formula	space group	system	theory	remark	atomic volume [A^3/atom]	experimental value
BaIrO₆Si	P312	-	DFT (r2SCAN)	-	14	-
intermetallic YNiCu	Pmma	-	DFT (r2SCAN)	-	18	-
SrO2	I4/mmm	-2% uniaxial strain along [100]	hybrid DFT (HSE06)	-	14	unstrained SrO2 (I4/mmm): volume = 13.76 Å³/atom (diffraction)
BaBi2	Fd-3m	-	hybrid DFT (HSE06)	-	36	-
intermetallic Sc₄CdCu₂Zn	R3̄m	+0.75% biaxial strain parallel to (0001)	DFT (PBEsol)	-	18	-
intermetallic TiCo₅	F4̄3m	-	DFT (PBEsol)	doubtful	11	-
NiAlGe	F-43m	-	DFT (r2SCAN)	-	15	-
Cd₃Mg₃Se₅Te	P3m1	-	DFT (r2SCAN)	-	29	-
AgC5N6H3	P21/c	+2.4% uniaxial strain along [001]	r2SCAN+rVV10+SOC	-	10	unstrained AgC5N6H3 (P21/c): volume = 10.72 Å³/atom (273 K, diffraction)
C₂SeSn₄Te	P6̄m2	at 3 GPa	DFT (r2SCAN)	-	20	-
arsenic	R3̄m	-	DFT-LDA	-	22	As (Cmce): volume = 22.13 Å³/atom (diffraction)
intermetallic Co₅In₂Ni	R3m	+1% biaxial strain parallel to (101̄0)	DFT (PBEsol)	-	13	-
Sr₂ZrTiN₄ (strontium zirconium titanium nitride)	P4mm	-	hybrid DFT (HSE06)	-	16	-
C₄HgN₄S₄V	I4̄	-	DFT (r2SCAN)	-	21	-
SrSnV₂O₈ (strontium tin vanadium oxide)	P3̄m1	-	PET-MAD-S 1.6+D3(BJ) (machine-learned potential)	-	15	-
C10H8I2N2Pt	C2/c	-	rVV10	-	13	volume = 13.24 Å³/atom (295 K, diffraction)
Hf3Pb	Pm-3m	-	BLYP	-	23	-
MnFeGe (manganese iron germanide)	Pmmn	-	DFT-LDA	-	12	-
In2Ga4AlP7	R3m	-	GFN1-xTB (tight binding)	-	23	-
intermetallic MnFe₄Pt₃	Pm	+1% biaxial strain parallel to (001)	SevenNet-0 (machine-learned potential)	-	13	-
alpha-lead(IV) oxide	Pbcn	at 2 GPa	DFT (PBEsol)	-	13	PbO2 (Pbcn) at ambient pressure: volume = 13.49 Å³/atom (diffraction)
C₈H₈O₂Te₂	P1̄	-0.5% biaxial strain parallel to (001)	r2SCAN+D3(BJ)-ATM	-	12	-
C14H18Cu2Cl4N2	C2/m	-	r2SCAN+D3(BJ)	-	11	-
Ti2Ir3Ru3	P-3m1	-	hybrid DFT (HSE06)	-	14	-
TiNbN₂ (titanium niobium nitride)	P4/mmm	+0.8% biaxial strain parallel to (001)	vdW-DF-cx	-	10	-
chalcopyrite copper indium ditelluride	-	uniaxially strained by -2.25% along [001]	hybrid DFT (HSE06)	-	30	unstrained CuInTe2 (I-42d): volume = 29.33 Å³/atom (diffraction)
Al₃As₃InP	Amm2	-	GFN1-xTB (tight binding)	-	23	-
C6H4ClN3	P-1	at 0.5 GPa	r2SCAN+rVV10	-	10	C6H4ClN3 (P-1) at ambient pressure: volume = 10.63 Å³/atom (100 K, diffraction)
Pb₄Sn₃S₇ (lead tin sulfide)	Imm2	uniaxially strained by -4.5% along [100]	HSE12	-	25	-
CaZn2Sn2	I4/mmm	-	DFT (PBEsol)	-	23	-
CeNbO4	C2/c	-	CHGNet 0.3.0 (machine-learned potential)	-	14	volume = 13.52 Å³/atom (diffraction)
AsBi₂Ru₆SbTi₄	Cm	-3% biaxial strain parallel to (001)	DFT (r2SCAN)	-	16	-